Simulation summary

[r²SCAN+D3(BJ)] TeAs2 in P-3m1, trigonal, -0.75% uniaxial strain along [1-100]: volume per atom = 24.7 Å3/atom
[r2SCAN] CoNiSi4 in Pmmn, orthorhombic, -1.5% biaxial strain in the (100) plane: volume per atom = 12.4 Å3/atom
[LDA] Ga2BPAs2 in Imm2, orthorhombic: volume per atom = 18.2 Å3/atom
[MACE-MPA-0 (machine-learned potential)] Ti2Nb2CN in P3m1, trigonal: volume per atom = 13.4 Å3/atom
[r2SCAN] NiCo6In in P4/mmm, tetragonal: volume per atom = 12.1 Å3/atom
[r²SCAN+D3(BJ)] GaBr2I in C2/m, monoclinic: volume per atom = 37.6 Å3/atom
[r²SCAN+D3(BJ)-ATM] C8H8BrNO2 in P21, monoclinic, at 1 GPa: volume per atom = 9.7 Å3/atom [measured: C8H8BrNO2 (P21) at ambient pressure: volume = 10.97 Å³/atom (296 K, diffraction)]
[r2SCAN] MgPd5 in R32, rhombohedral: volume per atom = 15.2 Å3/atom
[HSE06+D3] C4H10N4Te2 in P-1, at 4 GPa: volume per atom = 9.8 Å3/atom
[PET-MAD-S 1.6 (machine-learned potential)] Sc6P4SeS in C2, monoclinic: volume per atom = 18.9 Å3/atom
[HSEsol+SOC] Sr2Ga2Bi in Cmmm, orthorhombic, +3% biaxial strain in the (001) plane: volume per atom = 29.1 Å3/atom
[SevenNet-l3i5 (machine-learned potential)] SrAl2PbO6 in R32: volume per atom = 11.0 Å3/atom
[HSE06] TaPt4Ni4 in I4/mmm, tetragonal (remark: doubtful): volume per atom = 14.1 Å3/atom
[PBEsol] Al7P6Sb in Cm, at 1 GPa: volume per atom = 21.3 Å3/atom
[r2SCAN] AgCl3 in R-3m, rhombohedral: volume per atom = 26.2 Å3/atom
[r²SCAN+D3(BJ)] Zr2TaS5Te in Cm, monoclinic, -1% biaxial strain in the (001) plane: volume per atom = 22.9 Å3/atom
[rVV10] C5H5NS3 in P-1, triclinic: volume per atom = 12.2 Å3/atom
[r²SCAN+rVV10] Ti2VSn in P42/mmc: volume per atom = 17.1 Å3/atom
[vdW-DF-C09] cubic antiperovskite Sr3SiO in Pm-3m: volume per atom = 24.9 Å3/atom [measured: Sr3SiO (Pnma): volume = 25.54 Å³/atom (diffraction)]
[r2SCAN] AgSbH6 in P4/mmm, tetragonal, P4/mmm order with 67% unlike pairs: volume per atom = 12.9 Å3/atom
[r2SCAN] VCo5Al2 in R-3m (remark: doubtful): volume per atom = 11.5 Å3/atom
[r2SCAN] TiRuAl in Amm2, orthorhombic: volume per atom = 15.3 Å3/atom
[SevenNet-l3i5 (machine-learned potential)] yttrium orthoborate in R-3c, rhombohedral: volume per atom = 12.2 Å3/atom [measured: YBO3 (Cmcm): volume = 10.89 Å³/atom (diffraction)]
[HISS] Ti3In in P4/mmm: volume per atom = 17.9 Å3/atom
[MACE-MPA-0 (machine-learned potential)] Sr3Cd2O5 in Immm, orthorhombic: volume per atom = 16.7 Å3/atom
[rev-vdW-DF2] NbWS5 in P21/m, monoclinic: volume per atom = 19.0 Å3/atom
[PET-MAD-S 1.6 (machine-learned potential)] Zr3TiC2Pb2 in P3m1, trigonal: volume per atom = 17.9 Å3/atom
[SevenNet-0 (machine-learned potential)] Sc2W2BC2 in P1: volume per atom = 13.8 Å3/atom
[LAK] Pb2Ti2O5 in P4/mmm: volume per atom = 14.3 Å3/atom
[HSE06] Pd2InPb3 in Fmm2, orthorhombic: volume per atom = 22.7 Å3/atom
[PBEsol] KS8 in C2/m, monoclinic, at 1.5 GPa: volume per atom = 23.3 Å3/atom
[PBEsol] Ga3N2As in R3, rhombohedral, at 4.5 GPa: volume per atom = 14.1 Å3/atom